DFT results

| formula | symmetry | case | method | remark | result | measured |
|---|---|---|---|---|---|---|
| UBiTe | P4/nmm | - | MACE-MPA-0 (machine-learned potential) | - | formation energy -0.43 eV per atom | - |
| LaLuV2O8 | I-4m2 | 1 + 1 superlattice | PET-MAD-S 1.6 (machine-learned potential) | - | bulk modulus 117 GPa | - |
| BaCuSi2 | Cmcm | - | GGA-PBEsol | - | density of states within about 0.4 eV of the Fermi level 0.443 states/eV per atom | - |
| ordered ScTe₀.₅Se₀.₂₅S₀.₂₅ | R3m, No. 160 | 1 + 1 superlattice | r²SCAN | - | density 5.158 g/cm³; mean distance to the nearest neighbour 2.723 Å; lattice constant a 3.857 Å; lattice constant c 40.95 Å; mean distance from S to its 6 nearest neighbours 2.613 Å; mean distance from Se to its 6 nearest neighbours 2.699 Å | - |
| Sr2Pt4SnGeSi2 | P-4m2 | 1 + 1 superlattice | r²SCAN | - | formation energy -0.92 eV per atom | - |
| beta-HgS | F-43m | - | GGA-PBEsol | - | bulk modulus 60 GPa | HgS (P3221): bulk modulus 19.4 GPa (powder, high-pressure X-ray diffraction to 20 GPa) |
| Tl2K2SeS | P21/c | 2 + 2 superlattice | PET-OMat-S (machine-learned potential) | - | formation energy -0.75 eV per atom | - |
| NbRu2Ti | P4/mmm | - | TASK | - | calculated band gap 0.00 eV | - |
| Pu₂Ir₃Rh₃B₄ | P6/mmm, No. 191 | 2 + 2 superlattice | GGA-PBEsol | - | density of states within about 0.4 eV of the Fermi level 1.062 states/eV per atom; spin polarisation near the Fermi level 74.46 %; largest spin moment on one atom 4.827 μB | - |
| Mo₄Rh₂CoNi | Pmm2, No. 25 | 1 + 1 superlattice | OFR2 | doubtful: it includes the strain energy of another functional's geometry | formation energy -0.09 eV per atom | - |
| chalcopyrite CuAlS2 | I-42d | - | GGA-PBEsol | - | median energy of the optical transitions 5.930 eV | - |
| MnRuAs₂P₂ | P2, No. 3 | 2 + 2 superlattice | PBEsol+DMFT | - | largest lasting moment of a d shell in the paramagnet 2.240 μB; largest instantaneous moment of a d shell 2.708 μB | - |